Simulation summary

| Formula | Symmetry | System | Functional | Result | measured |
|---|---|---|---|---|---|
| beta-cristobalite SiO2 | No. 122 | sheared by +1.5% between the [110] and [001] axes | r2SCAN meta-GGA | lowest zone-centre optic mode frequency (negative when imaginary) 136.8 cm⁻¹ | - |
| W3MoN4 | P-6m2 | - | PET-OMAD-S (machine-learned potential) | lowest zone-centre optic mode frequency (negative when imaginary) 105.7 cm⁻¹ | - |
| Hg5S4Te | No. 82 | - | PET-OMat-S+D3(BJ) (machine-learned potential) | lowest zone-centre optic mode frequency (negative when imaginary) 20.09 cm⁻¹ | - |
| Sr4GeTeI2 | P2/m | - | PET-OMAD-S (machine-learned potential) | lowest zone-centre optic mode frequency (negative when imaginary) 37.49 cm⁻¹ | - |
| 1T-SnSe2 | No. 164 | - | r²SCAN+D3(BJ) | lowest zone-centre optic mode frequency (negative when imaginary) 122.7 cm⁻¹; phonon thermal conductivity κ_ph in the plane normal to c at 300 K 9.753 W/(m·K) | thermal conductivity = 6.9 W/(m K) (single crystal, in the basal plane, 300 K, laser flash) |
| CsNa2BN2 | No. 139 | - | DFT (PBEsol) | lowest zone-centre optic mode frequency (negative when imaginary) 88.40 cm⁻¹; mean electronic dielectric constant ε_∞ 3.764; average lattice thermal conductivity at 300 K 2.605 W/(m·K); phonon thermal conductivity κ_ph in the plane normal to c at 300 K 2.897 W/(m·K); phonon thermal conductivity along the c-axis at 300 K 2.021 W/(m·K); lattice thermal conductivity (κ_xx + κ_yy + κ_zz)/3 at 300 K with one isotope per element 2.601 W/(m·K) | - |
| Zr3Ru | No. 71 | - | DFT (PBEsol) | lowest zone-centre optic mode frequency (negative when imaginary) 117.2 cm⁻¹ | - |
| LiYTe2 | No. 166 | - | PET-OMAD-S (machine-learned potential) | lowest zone-centre optic mode frequency (negative when imaginary) 93.42 cm⁻¹ | - |
| Zr6Cr3Ir2Au | No. 65 | - | r2SCAN meta-GGA | lowest zone-centre optic mode frequency (negative when imaginary) 54.72 cm⁻¹ | - |
| MgAl2SnO6 | No. 146 | ε_biax = +1% in the (0001) plane | r2SCAN meta-GGA | lowest zone-centre optic mode frequency (negative when imaginary) 221.1 cm⁻¹; mean electronic dielectric constant ε_∞ 3.426; n_∞ (orientational average) 1.851; birefringence Δn (n_e − n_o) -0.045 | - |
| Ba2Zn2SiPb | No. 187 | - | HSE06 hybrid DFT | lowest zone-centre optic mode frequency (negative when imaginary) 50.50 cm⁻¹ | - |
| Sb4Se3 | No. 62 | - | rVV10 | lowest zone-centre optic mode frequency (negative when imaginary) 18.68 cm⁻¹ | - |
| YFe2GeSi | No. 107 | ε_biax = -0.75% in the (001) plane | MACE-MPA-0 (machine-learned potential) | lowest zone-centre optic mode frequency (negative when imaginary) 110.3 cm⁻¹ | - |
| LiYPtSi | No. 216 | - | DFT (PBEsol) | lowest zone-centre optic mode frequency (negative when imaginary) 143.8 cm⁻¹ | - |
| Y2BiO2 | No. 139 | uniaxial [100] strain of +3% | r2SCAN meta-GGA | lowest zone-centre optic mode frequency (negative when imaginary) 55.78 cm⁻¹ | - |
| Al5As3Sb2 | No. 44 | ε_biax = +2% in the (001) plane | DFT (PBEsol) | lowest zone-centre optic mode frequency (negative when imaginary) 56.85 cm⁻¹; average lattice thermal conductivity at 300 K 25.44 W/(m·K); lattice thermal conductivity (κ_xx + κ_yy + κ_zz)/3 at 300 K with one isotope per element 25.71 W/(m·K) | - |
| Al2AsP | C222 | - | DFT (PBEsol) | lowest zone-centre optic mode frequency (negative when imaginary) 94.51 cm⁻¹; mean electronic dielectric constant ε_∞ 8.906; average lattice thermal conductivity at 300 K 35.75 W/(m·K); lattice thermal conductivity (κ_xx + κ_yy + κ_zz)/3 at 300 K with one isotope per element 35.75 W/(m·K); n_∞ (orientational average) 2.984 | - |
| Hf3ZrCN3 | No. 47 | - | MACE-MPA-0 (machine-learned potential) | lowest zone-centre optic mode frequency (negative when imaginary) 104.6 cm⁻¹ | - |
| Ti3SeS | No. 63 | lattice fixed to that of Zr3SeS | PET-OMat-S (machine-learned potential) | lowest zone-centre optic mode frequency (negative when imaginary) 45.10 cm⁻¹ | - |
| SnCo3Ge2 | No. 191 | - | HSE06 hybrid DFT | lowest zone-centre optic mode frequency (negative when imaginary) 102.9 cm⁻¹ | - |
| Ni4SnSiO8 | No. 216 | - | DFT (PBEsol) | lowest zone-centre optic mode frequency (negative when imaginary) 138.2 cm⁻¹ | - |
| RbCdIrBr4Cl2 | No. 5 | ε_biax = +2.4% in the (100) plane | DFT (PBEsol) | lowest zone-centre optic mode frequency (negative when imaginary) 27.64 cm⁻¹; mean electronic dielectric constant ε_∞ 3.543; n_∞ (orientational average) 1.882 | - |
| InGa5Sb6 | No. 146 | under biaxial strain of +2% in the (0001) plane, other dimensions fixed | r2SCAN meta-GGA | lowest zone-centre optic mode frequency (negative when imaginary) 40.83 cm⁻¹ | - |
| VWS2Te2 | No. 156 | - | rVV10 | lowest zone-centre optic mode frequency (negative when imaginary) 20.21 cm⁻¹ | - |
| wurtz-stannite Cu2CdSiSe4 | - | uniaxial [100] strain of +1% | DFT (PBEsol) | lowest zone-centre optic mode frequency (negative when imaginary) 38.14 cm⁻¹ | - |
| TaCo5 | No. 65 | - | MACE-MPA-0 (machine-learned potential) | lowest zone-centre optic mode frequency (negative when imaginary) 117.2 cm⁻¹ | - |
| CoPtF6 | No. 148 | ε_biax = -1.6% in the (10-10) plane | r2SCAN meta-GGA | lowest zone-centre optic mode frequency (negative when imaginary) 156.0 cm⁻¹ | - |
| ScAl4Sb5 | I-4 | - | r2SCAN meta-GGA | lowest zone-centre optic mode frequency (negative when imaginary) 66.88 cm⁻¹ | - |
| NbWPt2 | No. 47 | - | DFT (PBEsol) | lowest zone-centre optic mode frequency (negative when imaginary) 102.1 cm⁻¹; λ_e-ph 0.610; mean free path l_e of conduction electrons at 300 K 5.857 nm | - |
| Mn2Fe3 | No. 69 | - | DFT (PBEsol) | lowest zone-centre optic mode frequency (negative when imaginary) -121.7 cm⁻¹ | - |
| Al3P2As | Imm2 | - | r2SCAN meta-GGA | lowest zone-centre optic mode frequency (negative when imaginary) 119.9 cm⁻¹; average lattice thermal conductivity at 300 K 52.33 W/(m·K); lattice thermal conductivity (κ_xx + κ_yy + κ_zz)/3 at 300 K with one isotope per element 52.33 W/(m·K) | - |
| ZrNbWPd | No. 71 | uniaxial [010] strain of +2% | HSE06 hybrid DFT | lowest zone-centre optic mode frequency (negative when imaginary) 49.22 cm⁻¹ | - |